Within HSE06, orthorhombic AgPS (Pbcn, #60) is found to have a calculated direct band gap of 1.76 eV and a calculated electronic band gap Eg with SOC included of 1.75 eV.
Within HSE06, TlCuPS3 (P21/c) is found to have a calculated direct band gap of 3.02 eV and a calculated electronic band gap Eg with SOC included of 2.66 eV.
Within HSE06, Ti4As2O11 (C2/c) is found to have a calculated direct band gap of 3.50 eV.
Within HSE06, monoclinic Rb2PaF7 (C2/c, #15) is found to have a calculated direct band gap of 6.39 eV.
Within r²SCAN, orthorhombic RbCu2TaSe4 (Ama2, #40) is found to have a calculated direct band gap of 1.98 eV.
trigonal Mg2In2Se4S (P-3m1, #164) was studied in HSE06+D3, where its calculated direct band gap equals 1.79 eV, its calculated electronic band gap Eg with SOC included equals 1.66 eV, its theoretical density equals 4.86 g/cc and its energy relative to competing phases equals 38 meV/atom.
tetragonal ZnIn2SnP4 (I-42m, #121) was studied in HSE06+D3, where its calculated direct band gap equals 1.69 eV, its calculated electronic band gap Eg with SOC included equals 1.66 eV, its theoretical density equals 4.79 g/cc and its energy relative to competing phases equals 7 meV/atom.
Within PBE0, trigonal Sr3PrMg8(PO4)8 (P3, #143) (remark: 4f levels left out) is found to have a calculated direct band gap of 2.51 eV.
monoclinic cesium lanthanum double tungstate (C2/c, #15) was studied in HSE06, where its calculated direct band gap equals 5.42 eV, its theoretical density equals 7.16 g/cc and its energy relative to competing phases equals -13 meV/atom.
In the lab, ZrSiO4 (I41/a) shows a density of 5.19 g/cm³ (scheelite type). Within PBE0, scheelite-type zirconium silicate is found to have a calculated direct band gap of 6.92 eV, a theoretical density of 5.19 g/cc and an energy relative to competing phases of 76 meV/atom.
Within HSE06, GePN3 (Cc) is found to have a calculated direct band gap of 5.30 eV, a calculated electronic band gap Eg with SOC included of 5.30 eV, a theoretical density of 4.03 g/cc and an energy relative to competing phases of 34 meV/atom.
Within r2SCAN+rVV10, BaSr2SeO6 (P21/c) (no spin) is found to have a calculated direct band gap of 3.22 eV.
tetragonal AgAl3As2Te2 (P-4m2, #115) was studied in HSE06, where its calculated direct band gap equals 1.67 eV, its theoretical density equals 4.63 g/cc and its energy relative to competing phases equals 33 meV/atom.
Experimentally, Cd0.75Zn0.25O (alloy, Fm-3m) has an optical gap of 2.8 eV. Within HSE06, orthorhombic ordered Cd0.75Zn0.25O (Pmn2_1, #31) is found to have a calculated direct band gap of 1.30 eV.
Lu2MgS4 (Fd-3m) was studied in HSE06, where its calculated direct band gap equals 2.88 eV.
monoclinic Cd2Ti3O8 (C2/m, #12) was studied in HSE06, where its calculated direct band gap equals 4.24 eV and its calculated electronic band gap Eg with SOC included equals 4.12 eV.
orthorhombic Cs2Pd3Se4 (Fmmm, #69) was studied in HSE06, where its calculated direct band gap equals 2.14 eV and its calculated electronic band gap Eg with SOC included equals 1.83 eV.
monoclinic Ca2Ga2GeO7 (P2_1, #4) was studied in r2SCAN+rVV10, where its calculated direct band gap equals 3.96 eV.
Within r2SCANh, IrN2 (P21/c) is found to have a calculated direct band gap of 1.65 eV, a theoretical density of 13.46 g/cc and an energy relative to competing phases of 316 meV/atom.
Within HSE06, LiSnSe2 (Cm) is found to have a calculated direct band gap of 2.26 eV, a calculated electronic band gap Eg with SOC included of 2.02 eV, a theoretical density of 4.39 g/cc and an energy relative to competing phases of 32 meV/atom.
Ag2InBS4 (I-4) was studied in HSEsol, where its calculated direct band gap equals 2.40 eV, its calculated electronic band gap Eg with SOC included equals 2.13 eV, its theoretical density equals 4.98 g/cc and its energy relative to competing phases equals 12 meV/atom.
rhombohedral ordered Sb2Te1.5Se1.5 (R3m, #160) was studied in HSE06, where its calculated direct band gap equals 0.25 eV.
TbWO4Br (P-1) was studied in HSE06 (remark: 4f levels left out), where its calculated direct band gap equals 3.96 eV and its calculated electronic band gap Eg with SOC included equals 3.61 eV.
rhombohedral Mg8Mn3O11 (R-3m, #166) was studied in HSE06, where its calculated direct band gap equals 4.12 eV, its theoretical density equals 4.16 g/cc and its energy relative to competing phases equals 20 meV/atom.